1. WTiMo2Te8 (tungsten titanium molybdenum telluride) in Pmm2, under an applied pressure of 1.5 GPa: HSE calculated electronic band gap 0.00 eV
2. intermetallic PdCuZn in I4mm, using the PdAuZn cell parameters: HSE calculated electronic band gap 0.00 eV
3. Zn4SSeTe2 in Amm2: HSE calculated electronic band gap 1.84 eV
4. Ag2Au2SnSb (silver gold tin antimonide) in P4mm: HSE calculated electronic band gap 0.00 eV
5. TiAg3 in P63/mmc, +2% biaxial strain in the (0001) plane, other dimensions held: HSE03 calculated electronic band gap 0.00 eV
6. NaCaP (sodium calcium phosphide) in F-43m: MN15 calculated electronic band gap 3.56 eV
7. SiBiSe3 in P-31m: HSE06+D3(BJ) calculated electronic band gap 0.93 eV
8. MoSi2-type Au2Al in I4/mmm, -0.5% biaxial strain in the (001) plane: HSE12 calculated electronic band gap 0.00 eV; vs measured: unstrained Au2Al (phase not stated): band gap = 0 eV (metallic, no gap)
9. ScTaO4 (scandium tantalum oxide) in P21/c: WC calculated electronic band gap 2.55 eV
10. ordered Ta0.5Nb0.5W in Immm: HSE calculated electronic band gap 0.00 eV
11. W: HSE12s+SOC calculated electronic band gap 0.00 eV; vs measured: band gap = 0 eV (a metal, no gap)
12. CdO in Fm-3m: HISS calculated electronic band gap 1.87 eV; vs measured: band gap = 0.8 eV (rock-salt, 298 K, indirect)
13. CuAlO2 in C2/m: HSE calculated electronic band gap 3.49 eV
14. CsNaSeF6 in P312, biaxially strained by -2% in the (0001) plane: HSE calculated electronic band gap 5.86 eV
15. GePb2Si2C4Sn in P1, ε_[001] = -0.5%, uniaxial: OFR2 calculated electronic band gap 0.52 eV
16. MgZnCd2Te4 (magnesium zinc cadmium telluride) in Cm, biaxially strained by -3% in the (010) plane: r²SCAN calculated electronic band gap 1.51 eV
17. BaInGeH in P3m1: HSE calculated electronic band gap 0.82 eV
18. Cs2TlCl3 (cesium thallium chloride) in Immm, biaxially strained by +0.75% in the (001) plane: HSE calculated electronic band gap 5.00 eV
19. VNbP2 (vanadium niobium phosphide) in Pmc21, using the VWP2 cell parameters: PBEsol+DMFT calculated electronic band gap 0.00 eV
20. intermetallic Ca4LaY3Zn4 in Cm: HISS+SOC calculated electronic band gap 0.00 eV
21. intermetallic Lu2RhNi in P4/mmm: HSE calculated electronic band gap 0.00 eV
22. RbNaTl2Si2 (rubidium sodium thallium silicide) in P4mm: SCAN calculated electronic band gap 0.00 eV
23. intermetallic MnCo3Al2 in P4/mmm: TASK calculated electronic band gap 0.00 eV
24. tetradymite Bi2Te2S, ε_[11-20] = -1%, uniaxial: DD-r²SCANH+SOC calculated electronic band gap 0.23 eV; vs measured: unstrained Bi2Te2S (R-3m): band gap = 0.22 eV (polycrystal, from the Seebeck coefficient against temperature)
25. AlPt5P (aluminum platinum phosphide) in P4/mmm: HSEsol calculated electronic band gap 0.00 eV
26. TiRuFeGe (titanium ruthenium iron germanide) in F-43m, ε_[001] = +3%, uniaxial: r²SCAN calculated electronic band gap 0.23 eV
27. intermetallic Hf3AgGa2 in P4/mmm: HSE calculated electronic band gap 0.00 eV
28. 4H-SnS2 in P63mc, biaxially strained by +1% in the (0001) plane: r²SCAN+D3(BJ) calculated electronic band gap 1.47 eV; vs measured: unstrained SnS2 (4-layer polytype, P63mc): band gap = 2.22 eV (optical absorption)
29. intermetallic TiMo in I4/mmm: HISS calculated electronic band gap 0.00 eV
30. MgZn3S2Te2 in R3m: HSE calculated electronic band gap 1.42 eV
31. V3HfCN3 in I4mm: HSE calculated electronic band gap 0.00 eV
32. SrCaPI in R3m: HSE calculated electronic band gap 2.42 eV